First-principles data

When WNbS₄ (#51) is calculated with PBE+D3(BJ), the length of lattice vector a is 11.95 Å, the b is 3.229 Å, the unit cell dimension c is 5.607 Å, the ρ is 6.216 g/cm3, the mean nearest-neighbor separation is 2.418 Å and the average layer-to-layer distance is 5.976 Å.

When Co2RuNi2Si10 (Imm2) is calculated with optB88-vdW, the density of states N(E) averaged over approximately E_F ± 0.4 eV is 0.306 states/eV per atom.

When Al₂Ga₂SbAs₃ (112̄0) (#160) (10.4 Å film) is calculated with DFT-PBE, the electron affinity (EA) is 4.2 eV.

When LaOH (P4/nmm) is calculated with DFT-HSE06, the calculated widest gap in the density of states around E_F is 3.429 eV and the calculated HOMO-LUMO energy gap ΔE_HL is 3.429 eV.

We ran PW91 on MoW₂Ta₂ (#107) (under +3% of biaxial strain in the (001) plane) and found that its density of states N(E) averaged over approximately E_F ± 0.4 eV is 0.581 states/eV per atom.

When ordered Sn₀.₅Si₀.₅C (#44) is calculated with PET-MAD-S 1.6 (machine-learned potential), the average volume per atom is 14 A^3/atom.

We ran DFT-PBE on CuTa (112̄0) (#166) (7.0 Å film) and found that its density of states N(E) averaged over approximately E_F ± 0.2 eV is 0.853 states/eV per atom.

When neutral antisite Ru on the Al sublattice (Ru_Al) in B2 AlRu (#221) (32-atom cell, Al-rich) is calculated with DFT-r2SCAN, the energy of formation is 4.0 eV.

We ran revPBE on Al₃GaN₃P (#156) (remark: doubtful: it includes the strain energy of another functional's geometry) and found that its formation enthalpy is -0.7 eV atom⁻¹.

We ran SevenNet-l3i5 (machine-learned potential) on Nb₂CrCN₂ (#71) and found that its lowest zone-center optical phonon frequency (negative if imaginary) is 56.25 cm-1.

We ran DFT-PBE on RuReTa₂ (110) (#225) (6.8 Å film) and found that its WF is 4.7 eV.

We ran DFT (LDA) on Sn₂CGe (112̄0) (#156) (3.9 Å film) and found that its electron affinity (EA) is 4.3 eV.

When a two-dimensional crystal of ordered AlSb₀.₅As₀.₅ (#99) (2 layers) is calculated with PBE+D3(BJ), the WF is 4.3 eV.

We ran PET-MAD-S 1.6 (machine-learned potential) on BiIn (#194) (remark: doubtful: it relaxed to a cell whose proportions differ from the given one's by over 8%) and found that its average volume per atom is 31 A^3/atom. When BiIn (P4/nmm) is measured, the volume is 29.88 Å³/atom (diffraction).

We ran RPBE on ordered GaSb₀.₁₂₅As₀.₈₇₅ (#115) (far pair) (remark: doubtful: it includes the strain energy of another functional's geometry) and found that its binding energy E_b of the defect pair (negative for attraction) is 0.003 eV.

When a neutral Co vacancy (site 1 of 2) in Co3NiSi8 (Cmmm) (24-atom cell) is calculated with DFT-PBEsol, the mean radial displacement of the defect's first coordination shell (positive outward) is -0.030 Å and the max. displacement of host atoms is 0.072 Å.